| compound | symmetry | method | remark | result | lab value |
|---|---|---|---|---|---|
| Ge5C3 | P-43m, #215 | GFN1-xTB (tight binding) | - | shear modulus (Hill average) 68.16 GPa; Young's modulus (Hill average) 172.1 GPa; elastic constant C11 193.2 GPa; elastic constant C12 84.38 GPa; elastic constant C44 79.24 GPa; Poisson's ratio (Hill average) 0.262 | - |
| CuAu-ordered In0.5Ga0.5Sb | - | PBE+D3 | doubtful: the k-mesh, or the interpolation on it, may be too coarse | shear modulus (Hill average) 23.35 GPa; Young's modulus (Hill average) 59.63 GPa; elastic constant C11 78.71 GPa; elastic constant C12 20.68 GPa; Poisson's ratio (Hill average) 0.277; Vickers hardness (empirical estimate) 3.526 GPa | - |
| rock-salt SnTe | - | DFT (PBE) | - | shear modulus (Hill average) 27.53 GPa; Young's modulus (Hill average) 67.33 GPa; elastic constant C11 115.1 GPa; elastic constant C12 3.21 GPa; elastic constant C44 16.39 GPa; Poisson's ratio (Hill average) 0.223 | shear modulus = 20.8 GPa (isotropic average of measured elastic constants), Young's modulus = 51.2 GPa (ultrasonic pulse echo), C11 = 109.3 GPa (298 K), C12 = 7.5 GPa (298 K), C44 = 9.7 GPa (single crystal), Poisson's ratio = 0.3 (ultrasonic pulse echo) |
| PbSrSn2O6 | Fm-3m, #225 | MACE-MPA-0 (machine-learned potential) | - | shear modulus (Hill average) 78.87 GPa; Young's modulus (Hill average) 197.6 GPa; energy relative to the I-42m structure 33.95 meV/atom | - |
| In2GeHfO7 | Cm, #8 | SevenNet-0 (machine-learned potential) | - | shear modulus (Hill average) 37.35 GPa; Young's modulus (Hill average) 100.8 GPa; Poisson's ratio (Hill average) 0.349; longitudinal speed of sound in a polycrystal 5.112 km/s; transverse speed of sound in a polycrystal 2.462 km/s; elastic Debye temperature 337.8 K | - |
| AuCu5Sn6 | C2/m, #12 | SevenNet-l3i5 (machine-learned potential) | - | shear modulus (Hill average) 17.74 GPa; Young's modulus (Hill average) 49.26 GPa; Poisson's ratio (Hill average) 0.388; longitudinal speed of sound in a polycrystal 3.386 km/s; transverse speed of sound in a polycrystal 1.448 km/s; elastic Debye temperature 179.3 K | - |
| CuInSe2 | R3m, #160 | PET-OMat-S (machine-learned potential) | - | shear modulus (Hill average) 19.12 GPa; Young's modulus (Hill average) 50.83 GPa; elastic constant C11 86.56 GPa; elastic constant C12 41.72 GPa; elastic constant C13 26.47 GPa; elastic constant C33 85.24 GPa | CuInSe2 (I-42d): shear modulus = 21.81 GPa (polycrystal, 295 K, from pulse-echo speeds of sound), Young's modulus = 58.94 GPa (polycrystal, 295 K, from pulse-echo speeds of sound) |
| IrCo2NiGe2 | P-4m2 | SevenNet-l3i5 (machine-learned potential) | - | shear modulus (Hill average) 28.70 GPa; Young's modulus (Hill average) 81.57 GPa; elastic constant C11 193.8 GPa; elastic constant C12 154.5 GPa; elastic constant C13 141.5 GPa; elastic constant C33 311.2 GPa | - |
| LiBiO3 | R-3c | MACE-MPA-0 (machine-learned potential) | - | shear modulus (Hill average) 50.52 GPa; Young's modulus (Hill average) 130.6 GPa; elastic constant C11 180.1 GPa; elastic constant C12 76.59 GPa; elastic constant C13 70.44 GPa; elastic constant C33 153.0 GPa | - |
| TeMoO6 | P4/mmm, #123 | PET-OMAD-S (machine-learned potential) | - | shear modulus (Hill average) 109.1 GPa; Young's modulus (Hill average) 266.9 GPa; elastic constant C11 500.9 GPa; elastic constant C12 1.07 GPa; elastic constant C13 -6.75 GPa; elastic constant C33 470.3 GPa | - |
| ordered Ta0.25Nb0.75O2 | P2/m, #10 | SevenNet-l3i5 (machine-learned potential) | - | shear modulus (Hill average) 72.31 GPa; Young's modulus (Hill average) 194.0 GPa | - |
| Ti2MoCN2 | P3m1, #156 | PET-MAD-S 1.6 (machine-learned potential) | - | shear modulus (Hill average) 126.6 GPa; Young's modulus (Hill average) 328.2 GPa; elastic constant C11 429.8 GPa; elastic constant C12 177.8 GPa; elastic constant C13 197.7 GPa; elastic constant C33 412.4 GPa | - |
| AlPd6Au | P4/mmm, #123 | EAM (force field) | - | shear modulus (Hill average) 41.94 GPa; Young's modulus (Hill average) 116.0 GPa; elastic constant C11 199.1 GPa; elastic constant C12 149.3 GPa; elastic constant C13 149.7 GPa; elastic constant C33 198.9 GPa | - |
| KVS2 | R3m, #160 | SevenNet-0 (machine-learned potential) | - | shear modulus (Hill average) 22.36 GPa; Young's modulus (Hill average) 58.51 GPa; elastic constant C11 73.32 GPa; elastic constant C12 39.86 GPa; elastic constant C13 32.18 GPa; elastic constant C33 106.8 GPa | - |
| ordered AlAs0.5P0.5 | R3m, #160 | MACE-MPA-0+D3(BJ) (machine-learned potential) | - | shear modulus (Hill average) 38.15 GPa; Young's modulus (Hill average) 101.1 GPa; elastic constant C11 156.3 GPa; elastic constant C12 69.62 GPa; elastic constant C13 61.27 GPa; elastic constant C33 168.3 GPa | - |
| BiCu3S3 | R-3, #148 | MACE-MPA-0 (machine-learned potential) | - | shear modulus (Hill average) 16.64 GPa; Young's modulus (Hill average) 44.86 GPa; elastic constant C11 79.05 GPa; elastic constant C12 41.49 GPa; elastic constant C13 33.05 GPa; elastic constant C33 71.64 GPa | - |
| ordered In0.6Sc0.4N | R-3m, #166 | DFT (PBEsol) | - | shear modulus (Hill average) 110.2 GPa; Young's modulus (Hill average) 276.8 GPa; elastic constant C11 367.2 GPa; elastic constant C12 109.4 GPa; elastic constant C13 98.83 GPa | - |
| MoNi3Ge2Si2 | Pm, #6 | PET-OMat-S (machine-learned potential) | - | shear modulus (Hill average) 44.93 GPa; Young's modulus (Hill average) 122.8 GPa | - |
| ordered Hf0.25Zr0.75O2 | Immm, #71 | PET-OMat-S (machine-learned potential) | - | shear modulus (Hill average) 87.67 GPa; Young's modulus (Hill average) 229.4 GPa; Poisson's ratio (Hill average) 0.308; longitudinal speed of sound in a polycrystal 7.152 km/s; transverse speed of sound in a polycrystal 3.766 km/s; elastic Debye temperature 533.4 K | - |
| AuInSn2 | P-3m1, #164 | PET-OMat-S (machine-learned potential) | - | shear modulus (Hill average) 6.76 GPa; Young's modulus (Hill average) 18.85 GPa; elastic constant C11 44.10 GPa; elastic constant C12 33.43 GPa; elastic constant C13 25.07 GPa; elastic constant C33 28.04 GPa | - |
| MgZnSe2 | P3m1 | DFT (PBE) | - | shear modulus (Hill average) 19.36 GPa; Young's modulus (Hill average) 51.41 GPa; energy relative to the R-3m structure -167.7 meV/atom | - |
| zinc-blende Si0.5Ge0.5 | F-43m, #216 | GFN1-xTB (tight binding) | - | shear modulus (Hill average) 38.87 GPa; Young's modulus (Hill average) 99.67 GPa; energy relative to the Pmma structure 17.65 meV/atom; Poisson's ratio (Hill average) 0.282; Vickers hardness (empirical estimate) 5.869 GPa | - |
| RhCuAl4 | P4/mmm, #123 | MACE-MPA-0 (machine-learned potential) | - | shear modulus (Hill average) 53.32 GPa; Young's modulus (Hill average) 137.8 GPa; elastic constant C11 205.2 GPa; elastic constant C12 42.24 GPa; elastic constant C13 66.92 GPa; elastic constant C33 241.0 GPa | - |
| PtCoSi | F-43m | PET-OMat-S (machine-learned potential) | - | shear modulus (Hill average) 64.82 GPa; Young's modulus (Hill average) 174.9 GPa; elastic constant C11 274.3 GPa; elastic constant C12 185.9 GPa; elastic constant C13 119.1 GPa; elastic constant C33 342.1 GPa | - |